Computed values

At the GGA-PBEsol level, Cs2MoO2S2 [C2/c] (-3.6% biaxial strain in the (001) plane, other dimensions held) (remark: without LO-TO splitting) shows a maximum zone-center phonon frequency (no LO-TO splitting) of 879 1/cm.
According to GGA-PBEsol, BaCa₂C₃N₆ [C2/m] has an orientationally averaged effective hole mass (harmonic average) of 0.915 m_e, a polycrystalline shear modulus in the Voigt-Reuss-Hill approximation of 16.77 GPa, a VRH Young's modulus of 46.37 GPa, an ω_max(Γ) of the simulation cell of 2053 1/cm, an energy of mixing ΔE_mix (reference states: CaCN₂ and BaCN₂, both in space group R3̄m) of 11.76 meV atom⁻¹ and a Poisson's ratio (Hill) of 0.382.
According to BEEF-vdW, Sc₂As₂STe₅ [R3m] has an enthalpy of formation of -0.69 eV per atom.
Experiment gives ZrS3 (P21/m) an electron mobility of 10.3 cm²/(V s) (2.3e+16 carriers per cm³, 289 K, Hall mobility, Hall effect). According to PBEsol on HSE06 bands+SOC, ZrS₃ [P2₁/m] (under biaxial strain of -2.4% in the (001) plane) has an electron mobility averaged over all directions at 300 K of 84.33 cm2/V·s, an average in-plane electron mobility at 300 K (strain plane) of 106.8 cm2/V·s, an out-of-plane electron mobility at 300 K under in-plane strain of 39.34 cm2/V·s, a μh (300 K, directional average) of 52.82 cm2/V·s, a μp (∥ strained plane, avg., 300 K) of 72.03 cm2/V·s and a μp normal to the strained plane at 300 K of 14.41 cm2/V·s.
According to N12, CrNi₅ [Cmmm] has a N(E) within ~0.4 eV of EF of 1.500 states/eV per atom, a near-EF spin polarization of 21.90 % and a largest local spin magnetic moment μ_spin of 1.336 μB.
According to MACE-MPA-0 (machine-learned potential), Ca₂BiSbO₆ [R3̄] has a bulk modulus K of 120 GPa.
At the HSE level, Ga₂Al₅As₂Sb₅ [R3m] (+2.4% uniaxial deformation along [0001]) shows a calculated minimum vertical band gap of 0.920 eV, a strain energy Es of 5.314 meV atom⁻¹ and a longitudinal stress in uniaxial tension (+) or compression (−) of 2.590 GPa.
At the GGA-PBEsol level, Sc₃Ir₂Sn₃ [P6̄2m] shows a single-crystal elastic constant C33 of 179.0 GPa, a single-crystal elastic constant C44 of 71.90 GPa, a Poisson's ratio (Hill) of 0.268, a longitudinal wave speed cL in a polycrystal of 4.619 km s⁻¹, an aggregate shear-wave velocity VS of 2.600 km s⁻¹ and a θD from elastic constants of 321.0 K.
According to OFR2, SrCd3O4 [Pm-3m] has a volume per atom of 14.0 Å3/atom.
According to PET-OMat-S (machine-learned potential), Cr₇Ge [Pm3̄] has a volume per atom of 11.8 Å3/atom.
According to vdW-DF3-opt2, YAlO₂S [P4mm] has a volume per atom of 14.7 Å3/atom.
According to GGA-PBEsol, Sc₄ZrRh [P4/mmm] has a bulk modulus K of 74 GPa.